crystal, symmetry, functional, V/N [Å^3/atom], experiment
trigonal intermetallic Pt2AuGa4Al2, P-3m1, r2SCAN meta-GGA, 17.8, -
rhombohedral MgNiBr4 (magnesium nickel bromide), R-3m, r2SCAN+rVV10, 24.8, -
triclinic NaFe2F6 (sodium iron fluoride), P1, r2SCAN+U, 12.5, -
cubic intermetallic MgBe13, Fm-3c, r2SCAN+rVV10, 9.1, -
orthorhombic K2LiAlP2 (potassium lithium aluminum phosphide), Ibam, r2SCAN+rVV10, 22.6, -
monoclinic Li2Pd2O5 (lithium palladium oxide), P21/m, r2SCAN meta-GGA, 10.8, -
monoclinic La(OH)3·H2O, Pm, r2SCAN+rVV10, 9.1, -
hexagonal NaSe (sodium selenide), P-62m, HSE06 hybrid DFT, 26.3, -
rhombohedral CsPbI3 (cesium lead iodide), R-3, r2SCAN+rVV10, 49.9, "CsPbI3 (Pnma): volume 47.46 Å³/atom (295 K, diffraction)"
trigonal CdSi4P4Cl2, P-3m1, r2SCAN+rVV10, 21.5, -
orthorhombic Y3SiTe6, Cccm, r2SCAN meta-GGA, 34.7, -
tetragonal CsRhSb (cesium rhodium antimonide), P4/nmm, DFT (PBE), 38.7, -
orthorhombic MgMn2Ni3Sb3 (magnesium manganese nickel antimonide), Imm2, r2SCAN meta-GGA, 17.4, -
ZnBeSe2, I-42d, HSE06 hybrid DFT, 20.0, -
tetragonal RbF·2H2O, P4mm, r2SCAN+rVV10, 10.8, -
trigonal KVMoCl6 (potassium vanadium molybdenum chloride), P3, r2SCAN+rVV10, 26.8, -
Li2MgSiO4, I-42m, r2SCAN meta-GGA, 10.0, Li2MgSiO4 (P21/c): volume 10.51 Å³/atom (diffraction)
triclinic Pb2MnNbO6 (lead manganese niobium oxide), P1, r2SCAN+U+rVV10, 12.7, -
rhombohedral Sb2Te3, -, r2SCAN+D4, 33.1, volume 31.24 Å³/atom (diffraction)
triclinic AgNiF4 (silver nickel fluoride), P-1, DFT (PBE), 14.0, -
cubic KGeCl3, P213, r2SCAN+rVV10, 31.5, -
monoclinic intermetallic Gd2Pd2Pt5, C2/m, r2SCAN meta-GGA, 17.9, -
rhombohedral NaMg4N3 (sodium magnesium nitride), R-3m, r2SCANh, 12.9, -
tetragonal Nb2Ir2GaAs (niobium iridium gallium arsenide), P-4m2, r2SCAN meta-GGA, 17.9, -